Computed values

According to DFT-PBEsol, PbGe2SiO8 (Cmmm) has a bulk modulus of 209 GPa.

According to PET-OMAD-S (machine-learned potential), CdHgSSe (P3m1) has a bulk modulus of 54 GPa.

At the SevenNet-l3i5+D3(BJ) (machine-learned potential) level, Bi8Se9 (R-3m) shows a bulk modulus of 38 GPa.

At the DFT (LDA) level, HgY (Pm-3m) shows a bulk modulus of 81 GPa.

Experiment gives Rb2SnBr6 (Fm-3m) a bulk modulus of 13.3 GPa (Brillouin scattering / ultrasonics). According to DFT-PBE, vacancy-ordered double perovskite rubidium hexabromostannate(IV) (Fm-3m) has a bulk modulus of 10 GPa.

At the PET-OMAD-S (machine-learned potential) level, Ga2BSbAs2 (P3m1) shows a bulk modulus of 74 GPa.

In experiments on Sb (R-3m), the bulk modulus is 38.3 GPa (measurement temperature between 1 and 300 K). According to PET-OMat-S (machine-learned potential), Sb (Pm-3m) has a bulk modulus of 38 GPa.

According to MACE-MPA-0 (machine-learned potential), EuPtAlGa2 (Imm2) has a bulk modulus of 68 GPa.

Experiment gives Mg (P63/mmc) a bulk modulus of 35.4 GPa (isothermal). At the DFT-PBE level, elemental magnesium (Mg) (Fm-3m) shows a bulk modulus of 36 GPa.

According to MACE-MPA-0 (machine-learned potential), Mg2InAlO5 (magnesium indium aluminum oxide) (P63/mmc) has a bulk modulus of 144 GPa.

According to GFN1-xTB (tight binding), Ga2AlP2As (P3m1) has a bulk modulus of 66 GPa.

At the DFT-PBE level, NaGe2 (sodium germanide) (P-3m1) shows a bulk modulus of 31 GPa.

At the PET-OMAD-S (machine-learned potential) level, Ba2YNbO6 (Fm-3m) shows a bulk modulus of 140 GPa.

According to PET-OMAD-S (machine-learned potential), Ag2Hg intermetallic (P63/mmc) has a bulk modulus of 95 GPa.

At the DFT-PBEsol level, LISe (LiInSe2) (P-4m2) shows a bulk modulus of 36 GPa.

At the DFT (LDA) level, Pb3GeS4 (P4/mmm) shows a bulk modulus of 67 GPa.

At the PET-OMat-S (machine-learned potential) level, AuMnS2 (gold manganese sulfide) (R-3m) shows a bulk modulus of 85 GPa.

According to DFT-PBEsol, Al2CS (P3m1) has a bulk modulus of 95 GPa.

When Ni (Fm-3m) is measured, the bulk modulus is 186 GPa (fcc). At the DFT-PBE level, nickel (Ni) shows a bulk modulus of 197 GPa.

At the DFT-r2SCAN level, Al2NP (P-4m2) (keeping the Ga2NP lattice) shows a bulk modulus of 111 GPa.

According to DFT (LDA), B2 IrAl has a bulk modulus of 260 GPa.

Measurements on Ge (Fd-3m) find a bulk modulus of 75 GPa (diamond, single crystal, adiabatic). According to DFT-PBE, germanium (Ge) has a bulk modulus of 59 GPa.

At the PET-OMat-S (machine-learned potential) level, Sc3BSn (Pm-3m) shows a bulk modulus of 88 GPa.

At the PET-OMat-S (machine-learned potential) level, Ga2Al3SbAs4 (I-4m2) shows a bulk modulus of 60 GPa.

At the PET-OMat-S (machine-learned potential) level, Ta6C5 (tantalum carbide) (C2/m) shows a bulk modulus of 263 GPa.

Experiment gives NaCl (Fm-3m) a bulk modulus of 24 GPa (300 K). At the DFT-PBEsol level, rock-salt NaCl (Fm-3m) shows a bulk modulus of 26 GPa.

At the SevenNet-l3i5 (machine-learned potential) level, Ba2Fe4S3Se3 (Amm2) shows a bulk modulus of 45 GPa.

At the DFT-PBE level, B2 ScMg (Pm-3m) shows a bulk modulus of 50 GPa.

According to PET-OMAD-S (machine-learned potential), Hf2TiCN2 (P3m1) has a bulk modulus of 243 GPa.

At the MACE-MPA-0 (machine-learned potential) level, Sn2Ge3Si3 (P3m1) shows a bulk modulus of 64 GPa.

In experiments on FeSe2 (Pnnm), the bulk modulus is 114.1 GPa (marcasite type (ferroselite), single crystal, 298 K, third-order Birch-Murnaghan fit, pressure derivative fixed at 4.6, X-ray diffraction under pressure). According to DFT-r2SCAN, marcasite-type iron diselenide has a bulk modulus of 126 GPa.

At the DFT-PBEsol level, VMn2Tl intermetallic (Fm-3m) (remark: doubtful) shows a bulk modulus of 111 GPa.